First-principles data

PBE+D3(BJ) predicts that a 2D slab of 1T-platinum diselenide (2-layer-thick film) has an E_vac − E_CBM of 4.6 eV.
r2SCAN predicts that a neutral vacant tungsten site (site 3 of 3) in W3MoO12 in No. 75 (32-atom cell, chemical potentials of the pure elements) (remark: doubtful: it includes the strain energy of another functional's geometry) has an E_form of 18.3 eV.
PBE+D4 gives indium monotelluride in No. 194 a calculated widest band gap in the vicinity of the Fermi level of 0.300 eV and a calculated highest occupied to lowest unoccupied eigenvalue gap of 0.300 eV. In experiments on InTe (P63/mmc), the band gap is 2.1 eV (film, 1 layer, scanning tunnelling spectroscopy).
PBE gives Al2B4P3N3 in C2 (remark: doubtful: it includes the strain energy of another functional's geometry) an E_form of -0.2 eV/atom.
PBE predicts that the trigonal lithium niobate (11-20) surface (10.4 Å thick) has a calculated Eg^dir of 3.158 eV. Experimentally, bulk LiNbO3 (R3c) has a smallest direct gap of 4.12 eV (optical absorption).
GW (G₀W₀@PBE) gives CuPt-ordered InAlP2 a calculated energy band gap of 2.0 eV. Measurements on Al0.5In0.5P (alloy, F-43m) find a smallest direct gap of 2.61 eV (film, 6e+17 carriers per cm³, p-type cladding layer in laser structure, photoreflectance).
TPSS gives the In2GaAlN4 (11-20) surface in No. 156 (5.1 Å thick) an ionization energy of 5.1 eV.
RPBE gives the InCu3O2 (0001) surface in No. 166 (9.8 Å thick) a calculated energy band gap of 0.2 eV.
PBE predicts that the AgCuAu2Sn2 (100) surface in No. 71 (6.0 Å thick) has an average nearest-neighbor distance of 2.729 Å, a film thickness measured between the outermost atomic centers of 3.917 Å and a shortest nearest-neighbor distance of 2.649 Å.
rigid-ion Morse (force field) gives Ge3SiO8 in No. 47 a volume of 9 A^3/atom.
PBEsol gives a cadmium-on-aluminum substitution (site 2 of 2) in Al3In in No. 139 (1/24 substitution) a lattice constant a of 4.178 Å, a cell parameter along the c axis of 8.611 Å, a mean distance between the dopant and its 12 nearest neighbours of 3.017 Å and a volume change per atom of 1.068 %.
optB88-vdW gives NbSTe in No. 160 (remark: doubtful) an electronic density of states near the Fermi level (within about 0.4 eV) of 0.760 states/eV per atom.
r2SCAN gives the (100) surface of tetragonal Fe2As in P4/nmm (7.3 Å film) an electronic density of states near the Fermi level (within about 0.2 eV) of 0.699 states/eV per atom, a spin polarization near the Fermi level of -29.85 % and a maximum local spin moment of 2.968 μ_B.
r²SCAN+rVV10 predicts that a neutral vacant oxygen site (next to 1 Pb and 3 Sn) in PbSnO2 in No. 25 (24-atom cell, chemical potentials of the pure elements) (remark: doubtful: it includes the strain energy of another functional's geometry) has an E_form of 4.4 eV.
PBEsol gives the half-Heusler ScNiSb (110) surface in No. 216 (14.9 Å thick) a specific surface energy of 1.6 J m-2.
PBE predicts that a neutral boron-on-phosphorus antisite in zinc blende boron phosphide in No. 216 (54-atom supercell, B-rich conditions) (remark: doubtful) has an E_form of 2.4 eV.
PET-OMAD-S+D3(BJ) (machine-learned potential) predicts that HfZrS4 in No. 12 has a volume of 20 A^3/atom.
PBEsol predicts that a neutral molybdenum-on-tungsten antisite (site 2 of 2) in W2MoN3 in No. 38 (30-atom cell, chemical potentials of the pure elements) has an E_form of -0.5 eV.
r2SCAN predicts that Ta4Nb2CN2 in C2 has a volume of 14 A^3/atom.
HSE06@PBE predicts that AlGa3O6 in No. 146 has a calculated widest band gap in the vicinity of the Fermi level of 5.076 eV and a calculated highest occupied to lowest unoccupied eigenvalue gap of 5.076 eV. Experimentally, Al0.5Ga1.5O3 (alloy, monoclinic beta, C2/m) has a band gap of 5.15 eV (film, XPS energy loss onset).
WC predicts that Co4HfZrSi2Ge2 in No. 38 has a calculated energy band gap of 0.0 eV.
r2SCAN predicts that a neutral vacant mercury site (site 1 of 2) in CdHg2Se3 in No. 156 (supercell of 24 atoms) (remark: doubtful: the moment doesn't fit the electron count, so bands are partly filled on this k-mesh) has a total spin magnetic moment of the cell of 0.984 μ_B and a maximum local spin moment of 0.092 μ_B.
PBEsol gives the WMoN2 (11-20) surface in No. 156 (4.4 Å thick) an average nearest-neighbor distance of 1.954 Å, a film thickness measured between the outermost atomic centers of 3.162 Å and a shortest nearest-neighbor distance of 1.908 Å.
revPBE predicts that the MnCoPdNi (110) surface in No. 25 (4.2 Å thick) has a magnetic moment of 1.7 μ_B/atom.
PW91 gives TiCo2Al in No. 123 an electronic density of states near the Fermi level (within about 0.4 eV) of 0.600 states/eV per atom, a spin polarization near the Fermi level of 31.47 % and a maximum local spin moment of 0.501 μ_B. Experimentally, TiCo2Al (Fm-3m) has an ordered moment of 0.35 μB (for Co).
PBEsol gives a neutral Al vacancy in D019 YAl3 in P63/mmc (24-atom cell) an electronic density of states near the Fermi level (within about 0.4 eV) of 0.413 states/eV per atom.
LDA gives the alpha-zirconium (0001) surface in No. 194 (10.2 Å thick) an electronic density of states near the Fermi level (within about 0.2 eV) of 1.534 states/eV per atom.
LDA gives a 2D slab of 4H-cadmium iodide (2-layer-thick film) an E_vac − E_CBM of 4.1 eV.
r²SCAN+rVV10 gives a neutral silicon-on-germanium antisite (site 5 of 5) in SiGe in No. 44 (30-atom supercell, Si-rich conditions) (remark: doubtful: it includes the strain energy of another functional's geometry) an E_form of 0.0 eV.
r2SCAN predicts that a (101)-cut slab of CaCo2As2 (roughly 11 angstroms thick, using the ordered phase's crystallographic axes, outermost arsenic atoms replaced by antimony) has an electronic density of states near the Fermi level (within about 0.2 eV) of 0.573 states/eV per atom, a spin polarization near the Fermi level of 16.23 % and a maximum local spin moment of 1.039 μ_B.
PBE predicts that CaMg3Te8 in No. 148 has a directionally averaged hole effective mass (harmonic mean) of 0.517 m_0.
PBEsol gives the zinc tungstate (010) surface in No. 13 (17.5 Å thick) (remark: doubtful: it includes the strain energy of another functional's geometry) a specific surface energy of 0.4 J m-2.